## intermetallic Nb2WAl (No. 123)
PET-MAD-S 1.6 (machine-learned potential) results
ΔEf: -0.14 eV atom⁻¹

## cobalt nickel silicide CoNi5Si3 (No. 38)
r2SCAN+rVV10 results
ΔEf: -0.48 eV atom⁻¹

## intermetallic SrAu2In2 (No. 129)
HSE06 results
ΔEf: -0.55 eV atom⁻¹

## Sn4SbAs2 (No. 1)
PBEsol results
ΔEf: 0.02 eV atom⁻¹

## intermetallic WCu3 (No. 123)
r2SCAN results
ΔEf: 0.21 eV atom⁻¹

## η-AuSn4 (Ccce)
r2SCAN results
ΔEf: 0.03 eV atom⁻¹
experiment: AuSn4 (Aea2): formation enthalpy = -39.5 kJ/mol (solution calorimetry)

## intermetallic Ni2CuIn5 (No. 44)
r2SCAN results
ΔEf: 0.00 eV atom⁻¹

## ordered Cd0.2Hg0.6Zn0.2Se (No. 44)
WC results
remark: doubtful: it includes the strain energy of another functional's geometry
ΔEf: -0.38 eV atom⁻¹

## intermetallic Li2CaAg2Bi2 (No. 166)
PBEsol results
ΔEf: -0.45 eV atom⁻¹

## MgTiF6 (magnesium hexafluorotitanate) (No. 225)
RPA@r2SCAN results
ΔEf: -3.60 eV atom⁻¹

## ordered CuSn0.5Si0.5F6 (No. 2)
SevenNet-0 (machine-learned potential) results
ΔEf: -2.26 eV atom⁻¹

## Au2CdGeS4 (No. 31)
PBEsol results
ΔEf: -0.23 eV atom⁻¹

## intermetallic Hf4MoGa (No. 124)
MACE-MPA-0 (machine-learned potential) results
ΔEf: -0.17 eV atom⁻¹

## Ba4PBiSe (I4mm)
PBEsol results
ΔEf: -1.02 eV atom⁻¹

## Mn2IrCo2PdGa2 (No. 42)
BEEF-vdW results
remark: doubtful: it includes the strain energy of another functional's geometry
ΔEf: -0.27 eV atom⁻¹

## ordered VMn2Ge0.5Si0.5 (No. 123)
r2SCAN results
ΔEf: -0.11 eV atom⁻¹

## PuPd (Pnma)
rVV10 results
ΔEf: -0.60 eV atom⁻¹

## intermetallic MgTaRuIr (No. 216)
vdW-DF3-opt2 results
ΔEf: -0.54 eV atom⁻¹

## NaBa2O6Br (Fm-3m)
MACE-MPA-0 (machine-learned potential) results
ΔEf: -1.49 eV atom⁻¹

## ordered Ge0.5Sn0.5TiC (No. 119)
LDA results
remark: doubtful: it includes the strain energy of another functional's geometry
ΔEf: 0.48 eV atom⁻¹

## intermetallic PtAu4Ag4 (No. 139)
PBEsol results
ΔEf: -0.04 eV atom⁻¹

## calcium copper telluride CaCuTe2 (No. 123)
MACE-MPA-0 (machine-learned potential) results
ΔEf: -0.60 eV atom⁻¹

## intermetallic LaPd (No. 194)
LDA results
ΔEf: -0.70 eV atom⁻¹
experiment: LaPd (Cmcm): formation enthalpy = -150 kJ/mol (298 K, high temperature calorimetry)

## intermetallic CdAuSn (No. 216)
r2SCAN results
ΔEf: -0.19 eV atom⁻¹

## Mg2PbSnTe4 (P2/m)
HSE06 results
ΔEf: -0.64 eV atom⁻¹

## Gd3HfO (P-4m2)
HSE06 results
ΔEf: -0.97 eV atom⁻¹

## lanthanum iridium tin silicide LaIr2SnSi (No. 107)
HSE06 results
ΔEf: -0.96 eV atom⁻¹

## intermetallic Rh3Co2 (No. 166)
MACE-MPA-0 (machine-learned potential) results
ΔEf: 0.07 eV atom⁻¹

## Au3Ni4In2 (C2/m)
SevenNet-l3i5 (machine-learned potential) results
ΔEf: -0.08 eV atom⁻¹

## intermetallic Ni2CuTi5 (No. 44)
rev-vdW-DF2 results
remark: doubtful: it includes the strain energy of another functional's geometry
ΔEf: -0.13 eV atom⁻¹

## Ir2ZnAl (Pm-3m)
r2SCAN results
ΔEf: -0.69 eV atom⁻¹

## Mo3PtS4Te4 (P2/m)
SevenNet-l3i5 (machine-learned potential) results
remark: doubtful: it includes the strain energy of another functional's geometry
ΔEf: -0.32 eV atom⁻¹